SnSe (space group R-3m) / r²SCAN+rVV10 / atomic volume 28.7 A^3/atom; vs observed: SnSe (Fm-3m): volume 27.27 Å³/atom (diffraction)
stannite CdAg2GeSe4 (space group I-42m, tetragonal) / HSEsol / atomic volume 25.6 A^3/atom
OsTc3N2 (space group P63/mmc) / r²SCAN / atomic volume 11.1 A^3/atom
antimony oxysulfide (Sb2OS2) (space group Pnma, orthorhombic) / r²SCAN+rVV10 / atomic volume 22.4 A^3/atom; vs observed: Sb2OS2 (P-1): volume 22.01 Å³/atom (diffraction)
Hf3InB4 (hafnium indium boride) (space group P-6m2, hexagonal) / r²SCAN / atomic volume 12.9 A^3/atom
boron oxyfluoride (BOF) (space group Pnma, orthorhombic) / r²SCAN / atomic volume 11.0 A^3/atom
SiO2 (space group R-3c) / r²SCAN / atomic volume 10.5 A^3/atom; vs observed: SiO2 (P3221): volume 12.55 Å³/atom (diffraction)
fergusonite YNbO4 (space group C2/c) / r²SCAN / atomic volume 12.3 A^3/atom; vs observed: volume 12.22 Å³/atom (diffraction)